GGA-PBEsol gives hexagonal MgYGe (space group P6$_3$/mmc) an elastic-constant Debye temperature T$_D$ of 368.2 K.
r²SCAN predicts that rhombohedral InBP$_2$ (space group R$\bar{3}$m) has a (ρλ)_ab of 8.485 10⁻¹⁶ Ω m².
LDA gives half-Heusler NiMgSb a volume per atom of 17.5 Å^3/atom.
GW (G0W0 from LDA) predicts that zinc blende aluminium phosphide (+2.4% shear strain between [110] and [001]) has a theoretical E$_g$ of 2.26 eV. As measured, unstrained AlP (F-43m) has a band gap of 2.45 eV (300 K).
GGA-PBEsol predicts that cubic Y$_4$PS$_3$ (space group Pm$\bar{3}$m) has a heat of formation of -2.07 eV per atom.
GGA-PBEsol predicts that Au (space group Fm-3m) has a compression modulus of 176 GPa. When Au (Fm-3m) is measured, the bulk modulus is 167 GPa.
GGA-PBEsol predicts that zinc blende gallium(III) antimonide (-1.2% biaxial strain in the (001) plane) (remark: doubtful: the gap is so narrow that the bands may be crossed or inverted) has a theoretical smallest direct gap of 0.049 eV. In experiments on unstrained GaSb (zincblende, F-43m), the band gap is 0.75 eV (300 K, direct).
SCAN predicts that tetragonal Pb$_2$SnLa (space group P4/mmm) has a volume per atom of 29.0 Å^3/atom.
GGA-PBE predicts that cubic Mo$_2$TiNb (space group Fm$\bar{3}$m) has a heat of formation of -0.09 eV per atom.
GGA-PBEsol predicts that antifluorite disodium telluride has a volume per atom of 31.7 Å^3/atom. As measured, it has a volume of 32.42 Å³/atom (diffraction).
LDA gives half-Heusler lithium zinc arsenide (space group F$\bar{4}$3m) (-3% biaxial strain in the (001) plane) a theoretical smallest direct gap of 0.861 eV. In the lab, unstrained LiZnAs (F-43m) shows a band gap of 1.51 eV.
AM05 predicts that tetragonal GaBP$_2$ (space group P$\bar{4}$m2) (remark: doubtful: the gap is so narrow that the bands may be inverted) has a directional harmonic mean hole mass ⟨1/m$_h$*⟩⁻¹ of 0.238 m₀.
GGA-PBEsol predicts that trigonal ScYN$_2$ (space group P3m1) has a minimum optical phonon frequency ω$_{min}$ at the Γ point (imaginary modes negative) of 225.4 cm-1, an average high-frequency dielectric constant of 7.234, a linear CTE α$_{avg}$ (300 K) of 5.626 ppm/K, a linear thermal expansion coefficient perpendicular to the c axis at 300 K of 7.575 ppm/K, a linear thermal expansivity along c at 300 K of 1.728 ppm/K and a mode-averaged Grüneisen parameter at T = 300 K of 1.106.
CHGNet 0.3.0 (machine-learned potential) gives tetragonal Si$_2$GeSn (space group P$\bar{4}$m2) (+2% biaxial strain in the (001) plane) an E$_{strain}$ of 2.788 meV per atom and an average in-plane stress (tensile positive) of 0.795 GPa.
GGA-PBEsol predicts that cubic K$_2$CsP (space group Fm$\bar{3}$m) has a polycrystalline Poisson's ratio ν (Hill average) of 0.283, an isotropic aggregate V$_P$ of 3.070 km/s, a transverse sound velocity v$_t$ of the polycrystalline aggregate of 1.690 km/s and an elastic-constant Debye temperature T$_D$ of 175.5 K.
MACE-MPA-0 (machine-learned potential) predicts that tetragonal TaTiGe$_2$ (space group P4/mmm) has a compression modulus of 152 GPa.
HSE06+D3(BJ) predicts that 2H-aluminium nitride (+1% biaxial strain in the (10-10) plane, other dimensions held) has a theoretical smallest direct gap of 5.375 eV. As measured, unstrained AlN (adamantine, P63mc) has a band gap of 6.2 eV (300 K).
PET-OMAD-S (machine-learned potential) predicts that W2Ge3 (space group I4/mmm) has a c$_{44}$ of 53.43 GPa, a polycrystalline Poisson's ratio ν (Hill average) of 0.319, an isotropic aggregate V$_P$ of 4.858 km/s, a transverse sound velocity v$_t$ of the polycrystalline aggregate of 2.506 km/s and an elastic-constant Debye temperature T$_D$ of 338.9 K.
PET-OMat-S+D3(BJ) (machine-learned potential) predicts that Mg3CdSe4 (space group P-43m) has a directionally averaged lattice thermal conductivity κ$_L$ at 300 K of 6.417 W/m-K and a mean κ$_{lat}$ of the monoisotopic crystal at T = 300 K of 6.644 W/m-K.
GGA-PBEsol gives cubic Mo (molybdenum) (space group Im$\bar{3}$m) (+1.5% shear strain between [001] and [110]) an electronic density of states near the Fermi level (within about 0.2 eV) of 0.620 states/eV per atom, a mean magnitude of the group velocity on the Fermi surface of 7.981 10⁵ m/s, an isotropically averaged Drude plasma energy of 8.822 eV, a ρ × λ (directional average) of 5.882 10⁻¹⁶ Ω m² and a shear stress of 1.772 GPa. In experiments on Mo (Im-3m), the product of resistivity and mean free path is 6.2 10⁻¹⁶ Ω m² (film, 295 K, by Fuchs' model, Fuchs-Sondheimer fit of resistivity against thickness). In experiments on unstrained Mo (Im-3m), the plasma energy is 7.46 eV (Drude fit by eye to infrared optical constants).
PBE0@PBE predicts that antifluorite rubidium sulphide (space group Fm$\bar{3}$m) (-0.8% biaxial strain in the (001) plane) has a theoretical E$_g$ of 3.77 eV.
r²SCAN predicts that cubic TiBr$_2$ (titanium(II) bromide) (space group Fm$\bar{3}$m) has a magnetic moment per atom of 0.67 μB/atom.
revPBE predicts that trigonal TiVTa$_2$C$_2$ (space group P3m1) has an electronic density of states near the Fermi level (within about 0.2 eV) of 0.662 states/eV per atom.
GGA-PBEsol predicts that CdPbSe2 (space group P-4m2) (remark: doubtful) has a static relative permittivity of 12.6.